Simulation summary

When Bi3CuGe5MoO18 [P1, triclinic] is calculated with r²SCANh, the calculated minimum direct energy gap is 1.82 eV, the calculated band gap with SOC is 1.74 eV, the crystal density is 5.34 g cm⁻³ and the ΔE vs. competing phases is 117 meV per atom. When Au2InGaO4 [P-3m1] is calculated with HSE06, the calculated minimum direct energy gap is 2.75 eV, the calculated band gap with SOC is 0.85 eV, the crystal density is 9.98 g cm⁻³ and the ΔE vs. competing phases is 82 meV per atom. When LiSr3NbO6 [R-3c, rhombohedral] is calculated with PBEsol, the calculated minimum direct energy gap is 3.40 eV. We ran HSE06 on Rb2SiTe3 [C2/m, monoclinic] and found that its calculated minimum direct energy gap is 1.71 eV. We ran HSE06 on KSbS2 [R-3, rhombohedral] and found that its calculated minimum direct energy gap is 3.19 eV and its crystal density is 2.96 g cm⁻³. In the lab, KSbS2 (C2/c) shows a band gap of 1.67 eV (polycrystal, 300 K, database entry flagged as not calculated) and a density of 3.19 g/cm³ (direct density measurement). We ran HSE06 on LaScSi2B2O10 [Pc] and found that its calculated minimum direct energy gap is 6.42 eV, its crystal density is 4.13 g cm⁻³ and its ΔE vs. competing phases is 62 meV per atom. When Ba3Ga2O6 [I4/mmm, tetragonal] is calculated with HSE06, the calculated minimum direct energy gap is 2.94 eV and the calculated band gap with SOC is 2.42 eV. We ran HSE06 on InRhO3 [Pnma, orthorhombic] and found that its calculated minimum direct energy gap is 2.19 eV. When MoSb2O8 [P2_1, monoclinic] is calculated with HSE06, the calculated minimum direct energy gap is 2.77 eV. We ran HSE06 on SrAl2O4 [Pnma, orthorhombic] and found that its calculated minimum direct energy gap is 6.25 eV. Experimentally, SrAl2O4 (P21) has an optical gap of 6.5 eV (onset of fundamental absorption in VUV spectra). When LiAgCuMg4In2AlS10 [C2, monoclinic] is calculated with HSE06, the calculated minimum direct energy gap is 2.51 eV and the calculated band gap with SOC is 2.50 eV. When Tl2SrO4 [Pnma, orthorhombic] is calculated with HSE06, the calculated minimum direct energy gap is 1.19 eV. We ran HSE06 on LaHfTaO6 [P312, trigonal] and found that its calculated minimum direct energy gap is 6.01 eV. We ran HSE06 on cubic BAs [F-43m] and found that its calculated minimum direct energy gap is 4.12 eV, its calculated band gap with SOC is 1.75 eV, its crystal density is 5.24 g cm⁻³ and its ΔE vs. competing phases is 14 meV per atom. In the lab, it shows a smallest direct gap of 4.12 eV (298 K, ellipsometry), a band gap of 1.81 eV (cubic) and a density of 5.22 g/cm³. We ran r²SCAN+U on double perovskite Ba2MnMoO6 [Fm-3m] and found that its calculated minimum direct energy gap is 1.53 eV and its calculated band gap with SOC is 1.53 eV. When cubic CsSrBr3 is calculated with HSE06, the calculated minimum direct energy gap is 5.66 eV. When HoPSe4 [P-1, triclinic] is calculated with HSE06 (remark: 4f levels left out), the calculated minimum direct energy gap is 2.03 eV. We ran HSEsol on normal spinel Mg2SnO4 and found that its calculated minimum direct energy gap is 3.86 eV, its calculated band gap with SOC is 3.85 eV, its crystal density is 4.99 g cm⁻³ and its ΔE vs. competing phases is 40 meV per atom. Measurements on it find a density of 4.74 g/cm³. When K2HfTe3 [C2/m, monoclinic] is calculated with HSE06, the calculated minimum direct energy gap is 2.10 eV and the calculated band gap with SOC is 1.72 eV. When Ba2MnO3 [Pnma] is calculated with r2SCAN, the calculated minimum direct energy gap is 2.03 eV. We ran HSE06 on PbAsO2Cl [P2_12_12_1, orthorhombic] and found that its calculated minimum direct energy gap is 4.48 eV and its calculated band gap with SOC is 3.93 eV. We ran HSE06 on PbSi2O5 [P2_1/c, monoclinic] and found that its calculated minimum direct energy gap is 5.33 eV, its calculated band gap with SOC is 4.79 eV, its crystal density is 4.37 g cm⁻³ and its ΔE vs. competing phases is 14 meV per atom. When Ce2W3O12 [C2/c] is calculated with HSE06, the calculated minimum direct energy gap is 3.17 eV, the crystal density is 6.64 g cm⁻³ and the ΔE vs. competing phases is -23 meV per atom. Experimentally, it has a density of 6.77 g/cm³ (monoclinic). When Mg2TeSe [P-6m2] is calculated with HSE06, the calculated minimum direct energy gap is 2.20 eV and the calculated band gap with SOC is 1.58 eV.